HfCo2P2 (space group Pnma, orthorhombic) by DFT (r2SCAN) -> maximum local moment m_max 0.87 μB, spontaneous magnetization 0.29 T, absolute spin polarisation at the Fermi level 40 %, FM stabilisation energy against the most favourable competing order 11 meV per magnetic atom
VO (space group Pmmn) by r²SCAN+U -> spontaneous magnetization 0.00 T, FM stabilisation energy against the most favourable competing order -329.4 meV per magnetic atom
RbClF4 (space group P4/mmm, tetragonal) by r²SCAN+rVV10 -> crystal density 2.79 g cm⁻³, formation energy ΔE_cp relative to the most competing phases 47 meV/atom, cohesive energy of the solid 2.51 eV/atom
Ca12Ni2Pb3 (space group I4/mmm, tetragonal) by DFT (r2SCAN) -> magnetic moment 0.00 Bohr magnetons per atom
manganese dioxide (MnO2) (space group P4_2/m, tetragonal) by DFT (r2SCAN) -> crystal density 3.51 g cm⁻³, formation energy ΔE_cp relative to the most competing phases 39 meV/atom, cohesive energy of the solid 4.94 eV/atom [observed: MnO2 (phase not stated): density 5.03 g/cm³ (synthetic), cohesive energy 1299.1 kJ/mol (298.15 K, atomisation enthalpy at 298 K)]
HoPt2Si2 (space group I4/mmm, tetragonal) by DFT (r2SCAN) -> cell volume per atom 16.9 Å3/atom
BaUS3 (space group Pnma, orthorhombic) by DFT (r2SCAN) -> magnetic moment 0.40 Bohr magnetons per atom
KFeCl3 (space group Pnma) by DFT-PBE -> cell volume per atom 24.7 Å3/atom [observed: volume 23.71 Å³/atom (diffraction)]
LaNi3Ga2 (space group P6/mmm, hexagonal) by DFT (r2SCAN) -> enthalpy of formation -0.50 eV/atom
Sr2GaTcO6 (space group P4/mmm, tetragonal) by DFT (r2SCAN) -> enthalpy of formation -2.44 eV/atom
β-RbCrCl3 by DFT-PBE -> magnetic moment 0.00 Bohr magnetons per atom
La5CoSi2 (space group Fmmm, orthorhombic) by DFT (r2SCAN) -> enthalpy of formation -0.42 eV/atom
ZrRhZn2 (space group Fm-3m, cubic) by DFT (r2SCAN) -> average energy of the filled Rh d states -2.20 eV
sodium ferrite (NaFeO2) (space group I-42d, tetragonal) by r²SCAN+U+rVV10 -> formation energy ΔE_cp relative to the most competing phases 38 meV/atom
Np2In5Ga (space group Pbam, orthorhombic) by DFT (r2SCAN) -> cell volume per atom 24.4 Å3/atom
Cs2PtHg (space group P-3m1) by r²SCAN+rVV10 -> crystal density 6.98 g cm⁻³, formation energy ΔE_cp relative to the most competing phases -19 meV/atom, cohesive energy of the solid 2.33 eV/atom, total density of states (TDOS) at E_F 0.35 per eV per atom